[PBEsol] rock-salt PbTe in Fm-3m, neutral Te vacancy, 32-atom cell, Te-rich: formation energy E_f = 2.05 eV
[PBEsol] Ge3 Si1 Sn2 in #156, point defect Sn_Si^{×} (next to 4 Sn), simulation box of 36 atoms: mean radial shift ⟨Δr⟩ of the defect's first neighbours (negative if inward) = 0.165 Å, largest displacement magnitude among host-lattice atoms = 0.168 Å
[PBEsol] Te4 Ti1 V1, point defect Bi_Te (next to 1 Ti and 2 V) in a sheet, 1/24 substitution (remark: doubtful): energy of substitution = 0.98 eV
[PBEsol] Ge4 Si1 in #44: mean atomic volume = 22.2 Å^3/atom
[PBE] Pd1 Te2 in #164, point defect Pd_i^{×}, 27-atom supercell, Te-rich conditions (remark: doubtful: it includes the strain energy of another functional's geometry): formation energy E_f = 1.88 eV
[PBE] Mg2 Sr1 in #194, point defect O_i^{×}, 36-atom supercell, Mg-rich conditions (remark: doubtful: it includes the strain energy of another functional's geometry): formation energy E_f = -4.51 eV
[r2SCAN+rVV10] Nb1 S2 Se2 Sn1 in #6, sheet, 1-layer: E_vac − EF = 5.52 eV
[HSEsol] (110)-oriented Mg3 O4 Zn1 surface in #123, film thickness 10.6 Å: calculated VBM–CBM gap = 4.05 eV
[LDA] Se4 Sn1 Ta1 in #10, sheet, 2-layer-thick film: E_vac − EF = 5.70 eV
[PBE] (100)-oriented Ag3 P1 S4 surface in #31, film thickness 3.8 Å: ionization energy = 5.29 eV
[r2SCAN] (010)-oriented Ir1 Si2 Ti1 surface in #11, film thickness 4.0 Å: DOS near EF (about ±0.2 eV) = 0.495 states/eV per atom
[PBEsol] GaAl2N3 in P3m1, neutral Al vacancy (site 2 of 2), 24-atom cell, from the pure elements: formation energy E_f = 9.19 eV
[PET-MAD-S 1.6 (machine-learned potential)] Hf1 N2 Ti1 in #187, point defect Sn_Ti, 1/9 substitution: energy of substitution = 6.44 eV
[PBE0@PBE] (110)-oriented Se1 Zn1 surface, film thickness 6.0 Å: calculated VBM–CBM gap = 3.62 eV [lab value: bulk Se1 Zn1 (zincblende, F-43m): band gap 2.82 eV (direct)]
[PBEsol] orthorhombic PtSi in #62: mean atomic volume = 14.9 Å^3/atom [lab value: volume 14.95 Å³/atom (diffraction)]
[PBE] YPdGe in F-43m: mean atomic volume = 22.2 Å^3/atom